Computed values

| Formula | Symmetry | Case | Method | Formation energy from the elements [eV atom⁻¹] | expt. |
|---|---|---|---|---|---|
| SrSi3 | I4/mmm | - | r2SCAN meta-GGA | -0.16 | - |
| ZrGdF7 | P21 | - | r²SCAN+rVV10 | -4.20 | - |
| orthorhombic silicon(IV) selenide | - | - | r²SCAN+rVV10 | -0.49 | formation enthalpy = -180 kJ/mol (298 K, thermochemical tables) |
| Ti5Sr5O13 | P4/m | - | r2SCAN meta-GGA | -3.24 | - |
| Zn5Rh6Cr | Cmmm | - | r2SCAN meta-GGA | -0.41 | - |
| AlTa2HfC2 | P63/mmc | - | r2SCAN meta-GGA | -0.77 | - |
| TlCu(CO3)(OH) | P63/m | - | r²SCAN+U | -1.20 | - |
| gehlenite dicalcium aluminosilicate | - | - | r2SCAN meta-GGA | -3.30 | formation enthalpy = -3989.4 kJ/mol (298 K) |
| Mg5Li3GeSb3 | R3m | - | r2SCAN meta-GGA | -0.60 | - |
| cubic potassium metaaluminate | - | - | r2SCAN meta-GGA | -2.73 | KAlO2 (Pbca): formation enthalpy = -1141 kJ/mol, or -2.956 eV/atom (298 K) |
| ordered GeSe0.5S0.5 | R3m | - | rev-vdW-DF2 | -0.27 | - |
| MoHf2O6 | P-1 | - | HSE06 hybrid DFT | -2.96 | - |
| Ga3CuAs2Te2 | P-4m2 | - | r²SCAN+rVV10 | -0.36 | - |
| Zn2Cd2TeSe3 | C2 | - | r²SCAN+rVV10 | -0.70 | - |
| Co4InGe3 | R3 | - | r2SCAN meta-GGA | 0.06 | - |
| TiBi2O5 | Cmc21 | - | r2SCAN meta-GGA | -2.08 | - |
| AlReGe | P4/nmm | - | r2SCAN meta-GGA | -0.23 | - |
| AuCaSb | P63/mmc | - | r²SCAN+rVV10 | -0.90 | - |
| Sr2Ge2Se5 | P21/c | - | r²SCAN+rVV10 | -1.25 | - |
| Sc2GeS | R-3m | - | r2SCAN meta-GGA | -1.52 | - |
| La2NCl | R-3m | - | r2SCAN meta-GGA | -1.85 | - |
| ScGa | Cmcm | - | r2SCAN meta-GGA | -0.68 | - |
| BiMg2InO6 | R3 | - | r2SCAN meta-GGA | -1.99 | - |
| alpha-MnAs | P63/mmc | - | r2SCAN meta-GGA | -0.45 | formation enthalpy = -14 kcal/mol, or -0.304 eV/atom (298 K) |
| AlGa4Fe | I4/mcm | - | r2SCAN meta-GGA | -0.05 | - |
| VCuP2S6 | P1 | - | r²SCAN+rVV10 | -0.54 | - |
| Sn2AuP | R-3m | - | r2SCAN meta-GGA | -0.06 | - |
| Zn2CrN3 | Cmc21 | - | r2SCAN meta-GGA | -0.29 | - |
| AgO | P42/mmc | - | r2SCAN meta-GGA | -0.15 | AgO (P21/c): formation enthalpy = -12 kJ/mol (at 298 K) |
| SnGa4Sb2Te | I-4 | - | HSE06 hybrid DFT | -0.22 | - |
| Ba4Ga3Si | Pmm2 | no spin | r2SCAN meta-GGA | -0.46 | - |
| monazite-type lanthanum chromate(V) | - | - | HSE06 hybrid DFT | -2.58 | - |